When La4GeP2Se in Cmmm is calculated with PET-OMat-S (machine-learned potential), the energy relative to the P2/m order is 22.90 meV/atom.
When InSnBi in P-43m is calculated with DFT (r2SCAN), the volume is 31.9 Å³/atom.
We ran DFT (r2SCAN) on Pd4Co4Si3Ge in Pm and found that its density is 8.910 g/cm³, its mean distance to the nearest neighbour is 2.384 Å, its lattice constant a is 5.244 Å, its lattice constant b is 3.830 Å, its lattice constant c is 7.594 Å and its β of the conventional cell is 90.39 °.
When C4H8N2O4 in C2/m is calculated with r2SCAN+D3(BJ) (remark: without LO-TO splitting), the top optical phonon is 3257 cm-1.
We ran SevenNet-l3i5 (machine-learned potential) on Ag4Al3GaTe8 in Cm (uniaxial strain ∥ [001]: -4.5%, transverse dimensions constant) and found that its energy relative to the unstrained cell is 12.59 meV/atom and its uniaxial stress, positive in tension is -2.916 GPa.
When CsSrH3 in Pm-3m (+1% uniaxial strain parallel to [001]) is calculated with PET-OMat-S (machine-learned potential), the lowest optical phonon at the zone centre (negative if imaginary) is 55.56 cm⁻¹.
When BaTiP2 in R-3m is calculated with rev-vdW-DF2, the lowest optical phonon at the zone centre (negative if imaginary) is 107.1 cm⁻¹.
When ZrTa2TiO8 in P2/m (at 7.5 GPa) is calculated with hybrid DFT (HSE06), the largest spin moment on one atom is 0.899 μB.
When BaTi2O5 in Pnma (-0.75% (100) biaxial strain) is calculated with DFT (r2SCAN), the volume is 13.7 Å³/atom. In the lab, unstrained BaTi2O5 (C2) shows a volume of 12.70 Å³/atom (293 K, diffraction).
When SrPdSn2 in Cmcm is calculated with rev-vdW-DF2 (remark: doubtful: it includes the strain energy of another functional's geometry), the energy of formation is -0.69 eV/atom.
We ran rVV10 on IrTeBr in Pmmn and found that its energy of formation is -0.32 eV/atom.
When PbNiBiF in P4/nmm (uniaxial strain ∥ [001]: +1.5%, transverse dimensions constant) is calculated with PBEsol+DMFT, the largest lasting moment of a d shell in the paramagnet is 0.137 μB, the largest instantaneous moment of a d shell is 0.982 μB and the mass enhancement of the quasiparticles is 1.435.
We ran PET-MAD-S 1.6+D3(BJ) (machine-learned potential) on In2H2FBr3 in P3m1 and found that its lowest optical phonon at the zone centre (negative if imaginary) is 18.39 cm⁻¹.
When monoclinic Pt3Si (-0.75% (001) biaxial strain) is calculated with hybrid DFT (HSE06), the density of states within about 0.2 eV of the Fermi level is 0.138 states/eV per atom.
We ran HSEsol on BiSbSe3 in Cc and found that its calculated smallest direct gap is 1.113 eV.
We ran MACE-MPA-0 (machine-learned potential) on YIn2AlN4 in I4/mmm and found that its volume is 12.5 Å³/atom.
We ran hybrid DFT (HSE06) on Ir8Te5S7 in P1 and found that its calculated band gap is 0.57 eV.
We ran DFT-LDA on skippenite (Bi2Se2Te) in R-3m and found that its energy relative to the Pm structure is 7.23 meV/atom, its shear modulus (Hill average) is 27.51 GPa, its Young's modulus (Hill average) is 68.79 GPa and its Poisson's ratio (Hill average) is 0.250.
We ran DFT (PBEsol) on Mg4ZrTiO8 in P-1 and found that its calculated smallest direct gap is 2.974 eV.
When Rh2MnIn in P4/mmm is calculated with DFT (PBEsol), the volume is 14.8 Å³/atom.
We ran N12 on Y3CuSe6 in P-1 and found that its density of states within about 0.2 eV of the Fermi level is 0.260 states/eV per atom, its shear modulus (Hill average) is 19.85 GPa, its Young's modulus (Hill average) is 52.56 GPa, its Poisson's ratio (Hill average) is 0.324, its longitudinal speed of sound in a polycrystal is 3.720 km/s and its transverse speed of sound in a polycrystal is 1.899 km/s.
We ran DFT (PBEsol) on ScAg2O4 in I41/a and found that its volume is 11.3 Å³/atom.
We ran DFT (r2SCAN) on C6H28N6S6Si2 in P-1 and found that its calculated band gap is 3.71 eV.
We ran RPA@r2SCAN on NbCr2InB4 in Pmmm and found that its energy of formation is -0.38 eV/atom.
We ran DFT (PBEsol) on Sc2Cr2CSi2 in C2/m (at 4 GPa) and found that its density of states within about 0.2 eV of the Fermi level is 0.374 states/eV per atom.
When tetragonal ZnV2O4 is calculated with DFT (PBEsol), the lattice constant a is 5.848 Å, the lattice constant c is 8.395 Å, the density is 5.350 g/cm³, the mean distance to the nearest neighbour is 1.953 Å, the shortest distance from V to its first shell of neighbours is 1.994 Å and the longest distance from V to its first shell of neighbours is 2.019 Å. Measurements on ZnV2O4 (I41/amd) find a = 5.953, c = 8.374 Å (1.8 K, neutron powder diffraction). Measurements on ZnV2O4 (Fd-3m) find a density of 5100 kg/m³.
When CaCuTe2 in P4/mmm is calculated with MACE-MPA-0 (machine-learned potential) (remark: without LO-TO splitting), the top optical phonon is 207 cm-1.
When Ca2FeO3Br in P4/nmm is calculated with optB86b-vdW (remark: not the ground state), the net moment is 0.61 μB/atom.
When RbPbI3 in R-3c is calculated with DFT (PBEsol), the energy of formation is -1.14 eV/atom.
We ran LDA+SOC on Ne in Im-3m and found that its mean electron mass is 0.77 m_e. In the lab, Ne (solid, Fm-3m) shows an electron mass of 0.5 m_e (from Wannier series of methyl iodide impurity, impurity absorption spectra).
When Mn2NbB4 in Immm is calculated with DFT-LDA (remark: doubtful: it includes the strain energy of another functional's geometry), the energy of formation is -0.66 eV/atom.
When ZrSiC2 in P3m1 is calculated with DFT (PBEsol), the hole mass (harmonic mean over directions) is 0.260 m_e.